DFT results

When cesium nickel rhodium sulfide (Cs2NiRhS4) (P2/m) ((3+3) SL) is calculated with PBEsol, the volume per atom is 21.2 Å³/atom.
We ran PBEsol on scandium indium aluminum nitride (Sc2InAlN4) (Pm) and found that its volume per atom is 13.4 Å³/atom.
We ran PBEsol on ordered In0.5Ga0.5P (P3m1) ((3+3) SL) and found that its volume per atom is 22.7 Å³/atom.
We ran SevenNet-0 (machine-learned potential) on NbIrCo2 (Ama2) and found that its volume per atom is 13.2 Å³/atom.
When CaCoAuSiGe (P-4m2) ((4+4) SL) is calculated with r2SCAN (remark: doubtful), the volume per atom is 17.7 Å³/atom.
We ran r2SCAN on bismuth niobium oxide (BiNbO4) (P2/c) and found that its volume per atom is 13.2 Å³/atom. Experiment gives BiNbO4 (P-1) a volume of 13.55 Å³/atom (diffraction).
When Mg2TiVIr2Zn2 (P-4m2) ((1+1) SL) is calculated with HSE06, the volume per atom is 14.7 Å³/atom.
When CoNiAu2Cu2In2 (P-4m2) ((1+1) SL) is calculated with r2SCAN (remark: not the ground state), the volume per atom is 15.1 Å³/atom.